DFT results

| formula | space group | system | theory | atomic volume [Å^3/atom] | lab value |
|---|---|---|---|---|---|
| CsH₅P₂O₈ | P-1 | - | PET-OMat-S+D3(BJ) (machine-learned potential) | 12.2 | volume 12.22 Å³/atom (diffraction) |
| C₃S₈ | P-1 | 2 GPa | MACE-MPA-0+D3(BJ) (machine-learned potential) | 18.2 | C3S8 (P-1) at ambient pressure: volume 20.98 Å³/atom (diffraction) |